Cd1 S1 Si1 (P3m1, trigonal)
functional: HSE06
calculated band gap: 0.63 eV

Mn4Pd8MgZnBi2 (C2/m)
functional: HSE06
net magnetic moment: 1.18 μB/atom

Sc4TiCd5 (P4/mmm), +1% biaxial strain in the (110) plane
functional: PET-OMat-S (machine-learned potential)
energy relative to the unstrained cell: 1.920 meV/atom
mean in-plane stress, positive in tension: 1.402 GPa

MoPt5Cu4 (P4/mmm), -2% biaxial strain in the (001) plane
functional: LDA
density of states within about 0.2 eV of the Fermi level: 0.769 states/eV per atom

ZrMo2Se8 (P-3m1)
functional: optB88-vdW
remark: doubtful: the gap is so narrow that the bands may be inverted
hole mass (harmonic mean over directions): 0.504 m_e

C13H10N4O5 (C2)
functional: rVV10
remark: doubtful
hole mass (harmonic mean over directions): 3.401 m_e

Au5 Cu3 (I4mm, tetragonal), at 8 GPa
functional: HSE06
calculated band gap: 0.00 eV

C9H7N3 (P-1)
functional: HSE06+D3(BJ)
calculated band gap: 2.75 eV

Fe3 Ni7 Pd1 Pt1 (Fmmm, orthorhombic), Fmmm order with 100% unlike pairs
functional: EAM (force field)
bulk modulus: 169 GPa

V3MoC4 (P4/mmm)
functional: MACE-MPA-0 (machine-learned potential)
volume: 9.4 Å³/atom

Mo1 Se6 V2 (P-6m2, hexagonal)
functional: r2SCAN+rVV10
lattice constant a: 3.326 Å
lattice constant c: 19.98 Å
density: 5.828 g/cm³
mean distance to the nearest neighbour: 2.506 Å
shortest distance from Se to its first shell of neighbours: 2.491 Å
longest distance from Se to its first shell of neighbours: 2.534 Å

As2 Ca3 Cd1 N2 Zn2 (Pm, monoclinic)
functional: HSEsol
calculated smallest direct gap: 0.678 eV
median energy of the optical transitions: 4.090 eV

C2H3AgClN (P21/m), at 0.5 GPa
functional: PET-OMat-S+D3(BJ) (machine-learned potential)
volume: 12.8 Å³/atom

HfTa4C3N (Cm), +1% uniaxial strain along [100]
functional: r²SCAN
longest distance from Ta to its first shell of neighbours: 2.277 Å
mean transverse strain: -0.244 %

Mo1 V9 W1 (Cm, monoclinic)
functional: PBEsol
density of states within about 0.4 eV of the Fermi level: 1.350 states/eV per atom

O6 Pb2 Sn1 Zr1 (Pm, monoclinic), -0.75% biaxial strain in the (001) plane
functional: SevenNet-l3i5 (machine-learned potential)
energy relative to the unstrained cell: 1.029 meV/atom
mean in-plane stress, positive in tension: -1.463 GPa

Mn2AlB2 MAB phase, spins parallel
functional: LDA
remark: doubtful
volume: 8.6 Å³/atom
measured: Mn2AlB2 (Cmmm): volume = 9.35 Å³/atom (diffraction)

beta-TaNO (P21/c), +1.5% shear strain between [001] and [010]
functional: PBEsol
energy relative to the unstrained cell: 0.858 meV/atom
shear stress: 1.734 GPa

Mn4 Ta5 W1 (P4/mmm, tetragonal), at 3 GPa
functional: rMS-RPBEl
density of states within about 0.2 eV of the Fermi level: 0.491 states/eV per atom

ScNbN2 (P3m1)
functional: PBEsol
density of states within about 0.4 eV of the Fermi level: 0.277 states/eV per atom
energy relative to the P63/mmc order: 227.3 meV/atom

Fe5 Pt2 Rh1 (I4/mmm, tetragonal)
functional: PBEsol
lattice constant a: 5.267 Å
lattice constant c: 7.315 Å
density: 12.64 g/cm³
mean distance to the nearest neighbour: 2.610 Å
shortest distance from Fe to its first shell of neighbours: 2.610 Å
longest distance from Fe to its first shell of neighbours: 2.633 Å

SrCaO2 (P-3m1)
functional: PBEsol
mean electron effective mass: 0.73 m_e

F5 H1 Hf1 K2 (Amm2, orthorhombic), at 8 GPa
functional: B3PW91
calculated band gap: 7.24 eV

K1 O4 Se1 (P-1, triclinic)
functional: r²SCAN
calculated band gap: 4.05 eV

ilmenite-type ZnTiO3 (R-3), -0.5% uniaxial strain along [0001]
functional: HSE06
mean transverse strain: 0.099 %

Hf1 Pb1 Rh1 (Pnma, orthorhombic), +1.5% uniaxial strain along [100], other dimensions held
functional: PBEsol
density of states within about 0.4 eV of the Fermi level: 0.559 states/eV per atom
energy relative to the unstrained cell: 1.480 meV/atom
uniaxial stress, positive in tension: 1.716 GPa

Ge2 Pt2 Se1 Te1 (P21, monoclinic), -2% uniaxial strain along [010]
functional: r²SCAN
volume: 19.5 Å³/atom

tetragonal Cr2B
functional: PBEsol
lattice constant a: 5.083 Å
lattice constant c: 4.233 Å
density: 6.970 g/cm³
mean distance to the nearest neighbour: 2.154 Å
measured: a = 5.18, c = 4.32 Å (CuAl2 type), density = 6.53 g/cm³ (CuAl2 type, theoretical (X-ray) density)

Sc5IrGa2 (I4/mmm)
functional: optB88-vdW
remark: doubtful: it includes the strain energy of another functional's geometry
formation energy: -0.56 eV/atom

ordered Sn0.25Ge0.75Te (R-3m, rhombohedral)
functional: r²SCAN
lattice constant a: 4.288 Å
lattice constant c: 42.17 Å
density: 6.282 g/cm³
mean distance to the nearest neighbour: 3.018 Å

Ca1 P2 Pd4 Si2 Y1 (P4mm, tetragonal), +3% uniaxial strain along [110]
functional: SCAN
reflectance at 589 nm: 45.06 %
refractive index at 589 nm: 2.466
refractive index at 193 nm: 1.906
extinction coefficient at 193 nm: 1.637

Ga1 Pt1 U1 (P-62m, hexagonal)
functional: PBEsol+SOC
calculated band gap: 0.00 eV
measured: band gap = 0 eV (ZrNiAl type, a metal, no gap)